Simulation summary

Calculations on A15 Mo<sub>3</sub>Pt with r2SCAN+rVV10 yield a mean atomic volume of 15.4 Å³/atom. Measurements on Mo3Pt (Pm-3n) find a volume of 15.50 Å³/atom (diffraction).

With r2SCAN+rVV10, we obtain for GaZrSe in P4/nmm a mean atomic volume of 19.2 Å³/atom.

Calculations on Zr<sub>36</sub>N in P-3m1 (nonmagnetic calculation) with r2SCAN yield a mean atomic volume of 23.0 Å³/atom.

With r2SCAN, we obtain for LiAlZrO<sub>4</sub> in Imma a mean atomic volume of 11.1 Å³/atom.

With r2SCAN+U, we obtain for Ba<sub>6</sub>Mn<sub>5</sub>O<sub>16</sub> in Cmce a mean atomic volume of 14.0 Å³/atom. Experimentally, Ba6Mn5O16 (Cmce) has a volume of 13.88 Å³/atom (diffraction).

With r2SCAN, we obtain for Tl<sub>2</sub>Mn<sub>2</sub>O<sub>7</sub> in Fd-3m a mean atomic volume of 11.1 Å³/atom.

With r2SCAN+rVV10, we obtain for CsDyCdSe<sub>3</sub> in Cmcm a mean atomic volume of 30.9 Å³/atom. In experiments on it, the volume is 31.00 Å³/atom (153 K, diffraction).

With r2SCAN+rVV10, we obtain for Mg<sub>4</sub>Hg<sub>11</sub>VS<sub>16</sub> in Fmm2 a mean atomic volume of 24.5 Å³/atom.

With LDA, we obtain for Zr<sub>15</sub>GaSi<sub>16</sub> in C2 a mean atomic volume of 16.9 Å³/atom.

With HSE06, we obtain for La<sub>3</sub>Bi<sub>3</sub>O<sub>11</sub> in Pn-3 a mean atomic volume of 14.9 Å³/atom.

Calculations on AgMgGaSe<sub>3</sub> in C222 with HSE06 yield a mean atomic volume of 25.5 Å³/atom.

With r2SCAN, we obtain for Ti11Co4Ga9 in Cmmm a mean atomic volume of 14.7 Å³/atom.

Calculations on ScGa3S6 in R-3 with r2SCAN yield a mean atomic volume of 19.4 Å³/atom.

With r2SCAN, we obtain for AlI3Cl6 in C2/c a mean atomic volume of 35.1 Å³/atom. Measurements on it find a volume of 32.59 Å³/atom (diffraction).

With r2SCAN, we obtain for Mn<sub>7</sub>Fe in P4/mmm a mean atomic volume of 13.8 Å³/atom.

With HSE06, we obtain for Ta3O2 in Aem2 a mean atomic volume of 14.2 Å³/atom.

With r2SCAN, we obtain for Y6Mg5Sn in Cmmm a mean atomic volume of 27.2 Å³/atom.

With r2SCAN+rVV10, we obtain for MgSn(BO<sub>3</sub>)<sub>2</sub> in R-3 a mean atomic volume of 9.5 Å³/atom. Experimentally, MgSn(BO3)2 (R-3) has a volume of 9.55 Å³/atom (diffraction).

Calculations on Ag<sub>5</sub>SiO<sub>4</sub> in Pnnm with HSEsol yield a mean atomic volume of 13.8 Å³/atom.

Calculations on ScAu4 in I4/m with r2SCAN yield a mean atomic volume of 17.7 Å³/atom.

Calculations on W<sub>3</sub>B<sub>2</sub> in P4/mbm with LDA yield a mean atomic volume of 11.2 Å³/atom.

With r2SCAN, we obtain for strontium metaborate (SrB<sub>2</sub>O<sub>4</sub>) in Pbcn a mean atomic volume of 12.3 Å³/atom. Experimentally, it has a volume of 12.26 Å³/atom (293 K, diffraction).

With r2SCAN, we obtain for Ru2BeGe in Fm-3m a mean atomic volume of 12.2 Å³/atom.

With r2SCAN, we obtain for GdBrF<sub>2</sub> in P2<sub>1</sub>/m a mean atomic volume of 17.8 Å³/atom.